Computed values

According to DFT (PBEsol), C (Fd-3m) (-2% biaxial strain in the (001) plane) has a cell volume per atom of 5 A^3/atom. Measurements on unstrained C (Fd-3m) find a volume of 5.67 Å³/atom (293 K, diffraction).
At the PBE0@PBE level, Mg$_2$ZnO$_3$ (I4/mmm, tetragonal) (ε_[100] = +0.8%, uniaxial) shows a calculated lowest direct bandgap of 5.712 eV.
According to DFT-LDA, cuprous selenide (Pn$\bar{3}$m, cubic) has a c$_{11}$ of 64.72 GPa, a c$_{12}$ of 64.90 GPa and a c$_{44}$ of -1.97 GPa.
According to DFT-LDA, nickel chlorostannate (R3, rhombohedral) (in the NiSnBr$_6$ lattice) has a magnetization M of 0.2 μB/atom.
At the DFT-LDA level, RbMg2AsSe (I-4m2) shows a formation energy of -0.7 eV atom⁻¹.
According to DFT (PBEsol), thorium orthogermanate (I4$_1$/amd, tetragonal) (ε_[100] = -2%, uniaxial) has a lowest zone-center optical phonon frequency (negative if imaginary) of 85.69 cm⁻¹, an average high-frequency dielectric constant of 4.050 and a directionally averaged long-wavelength refractive index of 2.013. As measured, unstrained ThGeO4 (I41/amd) has a refractive index of 1.954 (at 589 nm, along c, polarizing microscope).
At the r2SCAN meta-GGA level, Al$_4$SeS$_3$ (P$\bar{3}$m1, trigonal) (P$\bar{3}$m1-type order, 17% pairs of dissimilar atoms) (remark: doubtful: it includes the strain energy of another functional's geometry) shows an energy difference ΔE with respect to the P3m1 ordered configuration of 0.005 meV per atom.
According to r²SCAN+D3(BJ), TiMoSe2Te2 (P3m1) (on the lattice of WMoSe2Te2) has a mean nearest-neighbor separation of 2.590 Å and an avg. NN distance at the Ti site (6 neighbors) of 2.631 Å.